Calculated properties

According to rev-vdW-DF2, CuInTe2 (Pm) has a D_calc of 6.373 g/cc, an average nearest-neighbor distance of 2.788 Å, a unit cell dimension a of 4.342 Å, a unit-cell edge length b of 4.332 Å, a lattice constant c of 6.009 Å and a lattice angle β of the conventional cell of 91.42 deg. Experiment gives CuInTe2 (chalcopyrite, I-42d) a density of 6.1 g/cm³.
According to HSE06+D3(BJ), manganous iodide (C2/m) (same cell size and shape as MnAt2) has a calculated energy gap of 3.4 eV. In experiments on MnI2 (P-3m1), the band gap is 4.4 eV (film, 1 layer, scanning tunnelling microscopy and spectroscopy).
According to PBEsol, Fe2CoPt2Ni3 (Pmmm) (at 16 gigapascals) has a DOS near EF (about ±0.2 eV) of 0.706 states/eV per atom, a spin polarisation of the electronic states near the Fermi level of -38.70 % and a maximum spin magnetic moment on a single atom of 2.828 μB.
According to OFR2, Sc8HfP6 (R-3) (at 1.5 gigapascals) has a cell volume per atom of 20 A^3/atom.
According to PBEsol, SrLi2Y3S6 (C2/m) has a calculated energy gap of 0.0 eV.
At the PBEsol level, MnFe3Ni12 (P4/mmm) (uniaxially strained by +1% along [110]) shows a cell volume per atom of 11 A^3/atom.
According to PET-OMat-S (machine-learned potential), double perovskite Cs2NaSmCl6 has a cell volume per atom of 33 A^3/atom.
At the PBEsol level, Sc2Cu2Al (Immm) shows a calculated energy gap of 0.0 eV.
At the PBEsol level, V5Ag7 (C2/m) shows a formation energy per atom of 0.4 eV/atom.
At the PBEsol level, La8P2Te4SeS (C2/m) shows a θD from elastic constants of 257.5 K.
At the PBEsol level, LaY3Hf4O14 (R-3m) (-1% (0001) biaxial strain) shows an electron effective mass m* of 0.66 m_e.
At the SevenNet-0 (machine-learned potential) level, Zr3Ge2SiN8 (R3m) shows a C44 of 80.22 GPa, a Voigt-Reuss-Hill Poisson ratio ν_VRH of 0.347, a polycrystalline longitudinal sound velocity of 7.319 km s⁻¹, a transverse sound velocity vt of the polycrystalline aggregate of 3.543 km s⁻¹ and a θD from elastic constants of 521.2 K.
According to DD-r²SCANH, CaZnOTe (P6_3mc) (same cell size and shape as SrZnOTe) has a calculated smallest direct gap of 2.950 eV.
At the MS-PBEl level, TaPd3Si5 (Imm2) (on the lattice of TaNi3Si5) shows a DOS near EF (about ±0.2 eV) of 0.466 states/eV per atom.
At the PBEsol level, CdHgZn2S4 (Pm) (remark: doubtful) shows a mean high-frequency relative permittivity of 7.319 and a long-wavelength refractive index n∞ averaged over polarisation directions of 2.705.
According to r²SCAN, NiCdC6N6 (Fm-3m) has a polycrystalline shear modulus in the Voigt-Reuss-Hill approximation of 11.80 GPa, a Hill-averaged Young's modulus of 32.73 GPa, a C11 of 94.66 GPa, a C12 of 24.79 GPa and a C44 of 4.51 GPa.
At the SevenNet-0 (machine-learned potential) level, Co5CuTi6 (Cmmm) (remark: without LO-TO splitting) shows a highest Γ-point phonon frequency of 232 1/cm.
According to r²SCAN, Ga4Al3P6As (R3m) has an electron effective mass m* of 0.37 m_e.
At the PBEsol level, gamma′-trinickel aluminide (+2% (001) biaxial strain) shows a net magnetic moment μ of 0.2 Bohr magnetons per atom. In the lab, unstrained Ni3Al (L12, Pm-3m) shows a saturation moment per atom of 0.0575 μB.
At the r²SCAN level, SrPd2GeP (I4mm) shows a formation energy per atom of -0.8 eV/atom.
According to HSE06, Ag2HfSe3 (Cmc21) has a calculated smallest direct gap of 1.528 eV.
According to r²SCAN+D3(BJ), ZrVS2Se2 (P-6m2) (same cell size and shape as MoVS2Se2) has an average nearest-neighbor distance of 2.494 Å and a ⟨dNN⟩ (Zr site, 6-fold coordination) of 2.619 Å.
According to PBEsol, Ta2Ge (I4/mmm) has a cell volume per atom of 17 A^3/atom.
According to MEAM (force field), hcp copper (remark: without LO-TO splitting) has a highest Γ-point phonon frequency of 219 1/cm.
At the r²SCAN level, Au3Ni4In2 (C2/m) shows a cell volume per atom of 15 A^3/atom.
At the HSE06+D3 level, CH4N2Se (P4/nmm) (at 0.5 gigapascals) shows a unit cell dimension a of 5.526 Å, a lattice constant c of 6.237 Å, a D_calc of 2.145 g/cc, an average nearest-neighbor distance of 1.158 Å, a minimum first-shell distance around N of 1.029 Å and a largest N–ligand distance in the first coordination shell of 1.182 Å.
At the HSE06+D3 level, copper(I) dicyanamide (Cmcm) (uniaxially strained by +2% along [001]) shows a calculated energy gap of 3.8 eV.
According to r²SCAN, Y2Cu2Ga (Cmmm) has a unit cell dimension a of 4.122 Å, a unit-cell edge length b of 13.50 Å, a lattice constant c of 3.571 Å, a D_calc of 6.262 g/cc and an average nearest-neighbor distance of 2.690 Å.
At the r²SCAN level, Rh7Al (Fm-3m) (-2.25% biaxial strain in the (001) plane) shows a calculated energy gap of 0.0 eV.
According to r²SCAN, CrFeIr2 (Pmmm) (+3% biaxial strain in the (001) plane, other dimensions held) has a net magnetic moment μ of 1.5 Bohr magnetons per atom.
At the PET-OMat-S+D3(BJ) (machine-learned potential) level, SrPtCl6 (R-3m) shows a lowest zone-center optical phonon frequency (negative if imaginary) of -64.18 1/cm.
At the mBEEF level, NiCoSi (P4/nmm) (remark: doubtful) shows a cell volume per atom of 11 A^3/atom.